DFT results

Si5C3Sn2 (space group Cm) was studied in MACE-MPA-0 (machine-learned potential), where its atomic volume equals 16.3 Å3/atom.
Rh$_2$Pt (space group P$\bar{3}$m1) was studied in optB86b-vdW, where its atomic volume equals 14.3 Å3/atom.
Within DFT-PBEsol, Cu$_2$ZnSiS$_2$Te$_2$ (space group Fmm2) is found to have an atomic volume of 21.6 Å3/atom.
Mg$_5$Bi (space group P$\bar{6}$2m) was studied in DFT-PBEsol, where its atomic volume equals 23.8 Å3/atom.
Cr$_6$N$_2$AsP (space group I$\bar{4}$2m) was studied in HSE12 (remark: doubtful), where its atomic volume equals 11.6 Å3/atom.
Within SevenNet-l3i5 (machine-learned potential), Ta$_6$AuSb (space group P$\bar{4}$m2) is found to have an atomic volume of 18.4 Å3/atom.
In$_3$AlP$_2$Sb$_2$ (space group Cmm2) was studied in MACE-MPA-0 (machine-learned potential), where its atomic volume equals 29.3 Å3/atom.
Within r2SCAN+D3(BJ), barium metastannate (space group R$\bar{3}$) is found to have an atomic volume of 16.0 Å3/atom. When BaSnO3 (Pm-3m) is measured, the volume is 13.87 Å³/atom (diffraction).